Simulation summary

- HfZr3 [Imm2, orthorhombic]: PET-OMAD-S (machine-learned potential) mean atomic volume 22.3 Å^3/atom
- ZrPtGe2 [Pmn21]: MACE-MPA-0 (machine-learned potential) mean atomic volume 18.5 Å^3/atom
- TiRuAgAl [F-43m, cubic]: PET-OMAD-S (machine-learned potential) mean atomic volume 14.7 Å^3/atom
- IrMoO5 [Amm2, orthorhombic]: PBE mean atomic volume 13.2 Å^3/atom
- Cu4OS [P-43m, cubic]: PBEsol mean atomic volume 15.5 Å^3/atom
- LaIn3 [R-3m, rhombohedral]: r²SCAN mean atomic volume 27.1 Å^3/atom
- bcc Li: PBE+D3(BJ) mean atomic volume 19.0 Å^3/atom; vs measured: volume 21.61 Å³/atom (293 K, diffraction)
- Zr2TiSSe5 [Cm, monoclinic]: PBE+D3(BJ) mean atomic volume 22.7 Å^3/atom